Calculated properties

formula & symmetry & case & experiment & theory & volume [Å³ per atom] \\
\hline
HfTa$_{4}$NbC$_{6}$ & P3m1 & - & - & r2SCAN & 11.4 \\
V2SiGe & Pmmm & - & - & PBE & 13.8 \\
Mo$_{4}$SSe$_{7}$ & P3m1 & under biaxial strain of +1.6% in the (0001) plane & - & PBE+D3(BJ) & 19.9 \\
wurtzite AlSb & - & under biaxial strain of +0.5% in the (11$\bar{2}$0) plane & unstrained AlSb (F-43m): volume = 28.86 Å³/atom (diffraction) & PET-OMat-S (machine-learned potential) & 30.4 \\
Sn3As4 & P-43m & - & - & PBEsol+D3(BJ) & 25.8 \\
bcc Pd & - & - & Pd (Fm-3m): volume = 14.75 Å³/atom (diffraction) & GFN1-xTB (tight binding) & 15.8 \\
layered hexagonal AlN & - & at 10 GPa & AlN (P63mc) at ambient pressure: volume = 10.43 Å³/atom (diffraction) & PET-OMAD-S (machine-learned potential) & 9.4 \\
Cd$_{3}$Hg$_{2}$Te$_{5}$ & R3m & - & - & Stillinger-Weber (force field) & 33.9 \\
In$_{2}$PAs & R3m & - & - & PBE & 28.0 \\
PbZnS$_{2}$ & R$\bar{3}$m & - & - & PET-OMAD-S (machine-learned potential) & 20.3 \\
NbCrAlC & P-6m2 & +2.4% biaxial strain in the (11-20) plane & - & r2SCAN & 13.3 \\
NbMoO$_{5}$ & Amm2 & under uniaxial strain of -1.5% in the [001] direction & - & PBE & 13.7 \\